Computed values

formula  symmetry  case  functional  remark  result  experimental value
Mn2TiSe4  Cm  -  r2SCAN  -  mean atomic volume 21.1 Å³/atom  -
gamma-Sr3WO6  -  -  DD-r2SCANH with spin-orbit coupling  -  calculated band gap 5.68 eV  -
LaOS  Cmce  -  HSE06  -  calculated band gap 2.49 eV  optical gap = 2.56 eV (the onset of absorption within the sulphur pairs, at an unstated temperature, by diffuse reflectance, on a powder)
MgSn7Nb8O28  C2  start: r²SCAN  GW (G0W0 from r2SCAN)  -  calculated band gap 3.70 eV  -
Ca4Nb6O19  I23  -  r2SCAN+rVV10  -  magnetization M 0.00 μ_B/atom  -
Sm3Ru2Ga3  Cmcm  -  r2SCAN  4f moments left out  magnetization M 0.00 μ_B/atom  -
Tb3Pt4Si4  Immm  -  r2SCAN  -  mean atomic volume 17.7 Å³/atom  -
WO3  P2_1/c  -  r2SCAN  -  heat of formation -2.31 eV per atom  WO3 (monoclinic, P21/c): formation enthalpy = -842.7 kJ/mol (298 K)
Mg2CdZnS4  I-42m  -  r2SCAN+rVV10  -  bulk modulus B_0 66 GPa  -
Ca2NiCoN2  Pmmm  -  r2SCAN  -  magnetization M 0.00 μ_B/atom  -
Zn2Mo3O8  P6_3mc  -  r2SCAN+U  -  mean atomic volume 11.0 Å³/atom  volume = 11.03 Å³/atom (293 K, diffraction)
SrCaSn  Pnma  -  HSE06+D3  -  calculated band gap 0.55 eV  -